Simulation summary

When orthorhombic AuY2Si3 (No. 69) is calculated with r2SCAN, the net magnetization is 0.0 μB/atom.
When cubic Pd6Na2P (No. 225) is calculated with r2SCAN, the net magnetization is 0.0 μB/atom.
We ran r2SCAN on Sc12Ni6Si (Im-3) and found that its net magnetization is 0.0 μB/atom.
We ran r2SCANh on tetragonal SnGaCuS4 (No. 82) and found that its net magnetization is 0.0 μB/atom.
When AlSiO3 (P-31m) is calculated with r2SCAN, the net magnetization is 0.0 μB/atom.
When triclinic Ca5Ge3O11 (No. 2) is calculated with r2SCAN, the net magnetization is 0.0 μB/atom.
When Ni2Zn3Ge (Fd-3m) is calculated with r2SCAN, the net magnetization is 0.0 μB/atom.
We ran r2SCAN on LaCoN3 (P21/c) and found that its net magnetization is 0.0 μB/atom.
We ran HSEsol on monoclinic Ti3Ca2O8 (No. 12) and found that its net magnetization is 0.0 μB/atom.
When monoclinic V3Mg3CuKO12 (No. 15) is calculated with r2SCAN+U, the net magnetization is 0.0 μB/atom.
When VMnCoGa (P-43m) is calculated with r2SCAN, the net magnetization is 0.0 μB/atom. When VMnCoGa (alloy, Fm-3m) is measured, the saturation moment per atom is 0.0925 μB (5 K, magnetization).
We ran r2SCAN on trigonal AlZnON (No. 156) and found that its net magnetization is 0.0 μB/atom.
When cubic WBa3O6 (No. 225) is calculated with r2SCAN, the net magnetization is 0.0 μB/atom.
When rhombohedral CaGaTiP3O12 (No. 161) is calculated with r2SCAN+U, the net magnetization is 0.0 μB/atom.
We ran r2SCAN on tetragonal Ga3RhYGe (No. 139) and found that its net magnetization is 0.0 μB/atom.
We ran r2SCAN on Sc2PtGe (P21/m) and found that its net magnetization is 0.0 μB/atom.
When Cs8NaAu6 (R-3) is calculated with r2SCAN, the net magnetization is 0.0 μB/atom.
When orthorhombic MgSeO3 (No. 62) is calculated with HSE06+D3, the net magnetization is 0.0 μB/atom.
When Li6Au3In (P21/m) is calculated with r2SCAN, the net magnetization is 0.0 μB/atom.
When tetragonal MoTi4N4 (No. 87) is calculated with r2SCAN, the net magnetization is 0.0 μB/atom.
When BaCaSi (Pnma) is calculated with vdW-DF-cx, the net magnetization is 0.0 μB/atom.
We ran r2SCAN on monoclinic ScNa3F6 (No. 14) and found that its net magnetization is 0.0 μB/atom.
We ran r2SCAN+D4 on rhombohedral SbP (No. 160) and found that its net magnetization is 0.0 μB/atom.
When rhombohedral Cd2GeO4 (No. 148) is calculated with r2SCAN, the net magnetization is 0.0 μB/atom.
When tetragonal Ir2Sc3 (No. 139) is calculated with r2SCAN, the net magnetization is 0.0 μB/atom.
We ran r2SCAN+rVV10 on triclinic HgAg2SiSe2S2 (No. 1) and found that its net magnetization is 0.0 μB/atom.
We ran r2SCAN on tetragonal FeTi4 (No. 87) and found that its net magnetization is 0.1 μB/atom.
We ran r2SCAN on delafossite InCuO2 and found that its net magnetization is 0.0 μB/atom.
We ran r2SCAN+rVV10 on Y6WO12 (R-3) and found that its net magnetization is 0.0 μB/atom.
We ran HSE06 on rhombohedral Zn4NaP3 (No. 166) and found that its net magnetization is 0.0 μB/atom.
When rhombohedral Zr3Y5N8 (No. 166) is calculated with r2SCAN, the net magnetization is 0.0 μB/atom.
When Ga2SbSe4 (P4/nnc) is calculated with r2SCAN+rVV10, the net magnetization is 0.0 μB/atom.